Benchmark for MgCdAg2 (Fm-3m)

Lattice constant a: calculated: r2SCAN meta-GGA 6.64 Å; DFT (PBEsol) 6.585 Å; DFT (PBE) 6.715 Å | experiment: 6.639 Å (diffraction)
Volume: calculated: PET-OMat-S (machine-learned potential) 18.96 Å³/atom; LAK 19.99 Å³/atom; r2SCAN meta-GGA 18.3 Å³/atom; DFT (PBE) 18.92 Å³/atom; vdW-DF-C09 17.93 Å³/atom; rSCAN 18.29 Å³/atom; vdW-DF-cx 17.98 Å³/atom; RPBE 19.65 Å³/atom; DFT-LDA 17.05 Å³/atom; OFR2 17.86 Å³/atom; MACE-MPA-0 (machine-learned potential) 18.88 Å³/atom; DFT (PBEsol) 17.85 Å³/atom; PET-MAD-S 1.6 (machine-learned potential) 18.33 Å³/atom; PET-OMAD-S (machine-learned potential) 17.82 Å³/atom | experiment: 18.29 Å³/atom (diffraction)